Simulation summary

## Ti3Co3Si2Ge (No. 174), +1% isotropic strain within the (0001) plane
PBEsol results
D(E) averaged from about 0.2 eV below to about 0.2 eV above E_F: 0.844 states/eV per atom
degree of spin polarisation around E_F: 4.55 %
largest single-site spin moment (m_max): 0.158 μB
strain energy: 2.154 meV atom⁻¹
⟨σ_∥⟩ (tension positive): 2.545 GPa

## YCr2SbO6 (No. 15)
r2SCAN results
magnetic moment per atom: 0.00 μB per atom

## indium silver hafnium oxide InAgHf2O6 (No. 121)
SevenNet-0 (machine-learned potential) results
V/N: 13.0 Å³ per atom

## beryllium mercury oxide Be3HgO4 (No. 121)
r2SCAN+rVV10 results
modulus of rigidity (Hill average): 80.78 GPa
modulus of elasticity (Hill average): 211.3 GPa
elastic constant C11: 279.7 GPa
elastic constant C12: 148.4 GPa
elastic constant C13: 144.1 GPa

## MnPS3 (C2/m), +1.6% biaxial strain in the (001) plane, other dimensions held
rev-vdW-DF2 results
magnetic moment per atom: 0.00 μB per atom

## tungsten molybdenum oxide W3MoO12 (No. 107), +1.5% isotropic strain within the (100) plane
HSE06@PBE results
calculated E_g^dir: 1.963 eV

## barium zirconium tin oxide Ba2ZrSnO6 (No. 123)
r2SCAN results
enthalpy of formation: -3.10 eV/atom

## 3C-GaP
r2SCAN+D3(BJ) results
Hill-averaged Poisson ratio: 0.232
empirical Vickers hardness estimate: 8.942 GPa
longitudinal sound velocity v_l (polycrystalline): 6.372 km s⁻¹
transverse elastic wave velocity in the polycrystal: 3.763 km s⁻¹
Debye temperature from elastic wave velocities: 457.4 K
experiment: Poisson's ratio 0.244 (isotropic average of measured elastic constants), Knoop hardness 9.5 GPa, longitudinal speed of sound 6.32 km/s (298 K), transverse speed of sound 3.75 km/s, Debye temperature 445 K (zincblende)

## WMoSeSTe2 (No. 156), uniaxial strain ∥ [11-20]: -1.6%
LDA results
calculated energy band gap: 0.50 eV

## TiCu (Pmma)
PBEsol results
remark: doubtful: it includes the strain energy of another functional's geometry
enthalpy of formation: -0.07 eV/atom
experiment: TiCu (P4/nmm): formation enthalpy -22.25 kJ/mol (calorimetry)

## SiGe5N8 (I-4), +1.5% biaxial strain in the (001) plane
PBE0 results
calculated energy band gap: 4.18 eV

## wurtzite SiGe, uniaxial strain ∥ [1-100]: -2.25%
r2SCAN results
remark: without LO-TO splitting
highest optical phonon frequency at Γ: 424 cm⁻¹
experiment: Si0.5Ge0.5 (diamond-type random alloy, Fd-3m): highest zone-centre phonon 490 cm⁻¹ (film, 300 K, Raman scattering)

## SiO2 (No. 46), -1% isotropic strain within the (001) plane
HSEsol results
calculated E_g^dir: 7.729 eV
experiment: unstrained SiO2 (P42/mnm): optical gap 8.75 eV (single crystal, 290 K, optical absorption threshold)

## AlPS4 (No. 23)
LDA results
remark: doubtful: it includes the strain energy of another functional's geometry
enthalpy of formation: -0.65 eV/atom

## Pt8GeSi3 (P2/m), -0.5% biaxial strain in the (001) plane
PBE results
calculated energy band gap: 0.00 eV

## Cs2MgH2F2 (No. 139), uniaxial strain ∥ [001]: +1.5%
PET-MAD-S 1.6 (machine-learned potential) results
V/N: 19.0 Å³ per atom

## lanthanum bismuth aluminum oxide La2BiAlO6 (No. 12)
LDA results
CBM effective mass: 1.16 m₀

## LiBiNb2O6 (P4/mmm)
r2SCAN results
V/N: 12.8 Å³ per atom

## In2HfSiO7 (No. 8)
PBEsol results
enthalpy of formation: -2.46 eV/atom

## SnAs (Fm-3m), on the lattice of SnP
vdW-DF-C09 results
D(E) averaged from about 0.2 eV below to about 0.2 eV above E_F: 0.278 states/eV per atom
Fermi-surface average of v_F: 16.24 10⁵ m/s

## vanadium oxide VO2 (No. 139), treated as non-magnetic
PBE results
V/N: 23.5 Å³ per atom
experiment: VO2 (P21/c): volume 9.84 Å³/atom (diffraction)

## orthorhombic ZnSb (Pbca), at 4 GPa
PBEsol results
lattice parameter a: 6.021 angstrom
cell length b: 7.544 angstrom
length of lattice vector c: 7.889 angstrom
density: 6.937 g/cc
mean nearest-neighbour distance: 2.585 angstrom
shortest Sb–neighbor distance in the first coordination shell: 2.585 angstrom
experiment: ZnSb (Pbca) at ambient pressure: density 6.33 g/cm³ (300 K); ZnSb (orthorhombic ZnSb, Pbca): a = 6.162 Å (single crystal, 9 K, single-crystal XRD, on the paper's own axes)

## Ti5C2N3 (No. 139), uniaxial strain ∥ [001]: -3%
PET-OMat-S (machine-learned potential) results
V/N: 9.7 Å³ per atom

## magnesium tin oxide MgSnO3 (No. 160)
PBE results
remark: doubtful
calculated energy band gap: 0.68 eV
experiment: MgSnO3 (phase not stated): optical gap 3.38 eV (film, direct allowed, spray-deposited from 1:1 Mg:Sn solution, annealed at 500 C, Tauc plot)

## rock-salt PbSe (No. 225), +2% isotropic strain within the (001) plane
revTPSS results
lowest optical phonon frequency at Γ (imaginary shown as negative): 25.90 cm⁻¹

## Ga4As3P (No. 8), -3% biaxial strain parallel to (001), zero out-of-plane strain
PBEsol results
mean nearest-neighbour distance: 2.357 angstrom
shortest Ga–neighbor distance in the first coordination shell: 2.330 angstrom
maximum first-shell bond length around gallium: 2.408 angstrom

## cadmium hafnium oxide Cd2HfO4 (No. 55)
PBE results
calculated E_g^dir: 1.372 eV

## intermetallic CoAgAl2 (No. 123)
PET-OMat-S (machine-learned potential) results
V/N: 14.1 Å³ per atom

## LaCrGe2 (Cmcm)
WC results
D(E) averaged from about 0.2 eV below to about 0.2 eV above E_F: 0.578 states/eV per atom
degree of spin polarisation around E_F: -11.96 %
largest single-site spin moment (m_max): 3.294 μB

## palladium zinc phosphide PdZnP4 (No. 7), -3% axial strain along [001] at fixed cross-section
HSE06@PBE results
calculated energy band gap: 0.91 eV

## SbTiO3 (No. 160)
MACE-MPA-0 (machine-learned potential) results
elastic constant C44: 29.05 GPa
Hill-averaged Poisson ratio: 0.338
longitudinal sound velocity v_l (polycrystalline): 5.204 km s⁻¹
transverse elastic wave velocity in the polycrystal: 2.574 km s⁻¹
Debye temperature from elastic wave velocities: 358.2 K

## Cs2LiSbI6 (No. 225), +1.5% isotropic strain within the (001) plane
PBEsol results
CBM effective mass: 0.34 m₀